compound; symmetry; case; measured; method; remark; result
Sc3Y2N5; I4/mmm; -; -; PET-MAD-S 1.6 (machine-learned potential); -; ΔHf -2.06 eV per atom
HfCrN2; P3m1; at the lattice parameters of HfWN2; -; r2SCAN meta-GGA; -; magnetic moment 0.83 μB per atom
NiSi; Pmmn; -; -; GGA-PBE; -; "DOS near EF (about ±0.2 eV) 0.292 states/eV per atom; mean Fermi velocity ⟨vF⟩ 5.786 10⁵ m/s"
CdSe; Fm-3m; -; CdSe (hexagonal, P63mc): density 5.655 g/cm³ (single crystal, 298 K); GGA-PBE; -; "crystal density 6.755 g/cm^3; mean nearest-neighbor separation 2.865 angstrom; lattice parameter a 5.731 angstrom; average Se-site bond length (6 nearest neighbors) 2.865 angstrom"
Al4S3Se3; P2/m; -; -; PBE+D3(BJ); -; calculated band gap 0.56 eV
wurtzite InN; -; -; band gap 0.7 eV (300 K, direct); HSE06 hybrid DFT; -; calculated band gap 0.73 eV
MnFe4Pt2Ni3; Pm; -1% [010] uniaxial strain; -; GGA-PBE; -; "lattice parameter a 6.366 angstrom; unit-cell edge length b 2.639 angstrom; cell length c 7.758 angstrom; crystal density 11.14 g/cm^3; mean nearest-neighbor separation 2.527 angstrom; minimum distance from Ni to its nearest neighbors 2.518 angstrom"
ordered BaSc2Hf0.5Zr0.5O6; Pm; under 4 GPa; -; optB88-vdW; -; calculated band gap 3.38 eV
ordered Sn0.5Ge0.5Se; -; 2D sheet, uniaxial strain of +3.2% in the sheet plane, transverse to the shortest primitive vector; -; GGA-PBEsol; -; lowest zone-center optical phonon frequency (negative if imaginary) 59.88 cm⁻¹
ordered LiCl0.8Br0.2; I4/mmm; -; -; r2SCAN meta-GGA; -; CBM effective mass 0.45 m_e
ordered CuIn0.5Ga0.5O2; P-3m1; -; -; GGA-PBE; -; "crystal density 6.092 g/cm^3; mean nearest-neighbor separation 1.922 angstrom; lattice parameter a 3.186 angstrom; cell length c 11.64 angstrom; average Ga-site bond length (6 nearest neighbors) 2.075 angstrom"
L10 FePd; -; -; FePd (disordered fcc, Fm-3m): saturation moment per atom 1.5 μB (298 K, atomically disordered); r2SCAN meta-GGA; -; magnetic moment 1.73 μB per atom
CaPbTi2O5S; Amm2; -; -; HSEsol; -; calculated band gap 2.85 eV
ordered W0.25Mo0.75S2; Imm2; [100], [001] shear strain component = +1.8%; -; PBE+D3(BJ); -; calculated Eg^dir 1.497 eV
rock-salt HfN; Fm-3m; -; -; GGA-PBE; -; "DOS near EF (about ±0.2 eV) 0.300 states/eV per atom; mean Fermi velocity ⟨vF⟩ 11.01 10⁵ m/s"
Sn3Si5; Pmm2; -; -; GFN1-xTB (tight binding); -; bulk elastic modulus 75 GPa
Cd3Ga2SnO8; Cm; -; -; MACE-MPA-0 (machine-learned potential); -; lowest zone-center optical phonon frequency (negative if imaginary) 58.63 cm⁻¹
ordered Cd0.5Zn0.5Se; P3m1; -; -; GGA-PBEsol; -; "crystal density 5.537 g/cm^3; mean nearest-neighbor separation 2.512 angstrom; lattice parameter a 4.123 angstrom; cell length c 20.52 angstrom; average Se-site bond length (4 nearest neighbors) 2.541 angstrom"
Fe3SSe2; P4/nmm; +0.8% biaxial strain in the (001) plane; -; rev-vdW-DF2; -; "DOS near EF (about ±0.4 eV) 0.706 states/eV per atom; spin polarisation near the Fermi level -2.70 %; maximum local spin moment 0.090 Bohr magnetons; strain energy 1.110 meV/atom; average of the two in-plane principal stresses (tension taken as positive) 1.400 GPa"
Cu2O; Pn-3m; (001) plane strained biaxially by +1.5%; unstrained Cu2O (cubic, Pn-3m): density 6 g/cm³ (298 K); GGA-PBE; -; "crystal density 5.921 g/cm^3; mean nearest-neighbor separation 1.868 angstrom; minimum distance from Cu to its nearest neighbors 1.868 angstrom; maximum distance from Cu to its first-shell neighbors 1.868 angstrom; strain component in the direction normal to (001) -2.599 %"
MnFeCo4Ni2; P3m1; (0001) plane strained biaxially by +2%; -; DFT-LDA; -; "DOS near EF (about ±0.2 eV) 1.270 states/eV per atom; spin polarisation near the Fermi level -23.68 %; maximum local spin moment 2.133 Bohr magnetons"
Ba2ScTaO6; P4/mmm; (001) in-plane biaxial strain of -3.6%, no out-of-plane cell relaxation; -; GGA-PBEsol; doubtful; "orientationally averaged electronic relative permittivity εr,∞ 5.152; orientationally averaged refractive index in the long-wavelength limit 2.270"
AuSb2; Fm-3m; -; volume 24.57 Å³/atom (diffraction); SevenNet-0 (machine-learned potential); -; cell volume per atom 27.1 A^3/atom
CsRb2Fe2F7; I4/mmm; -; -; PBE+U; -; magnetic moment 0.00 μB per atom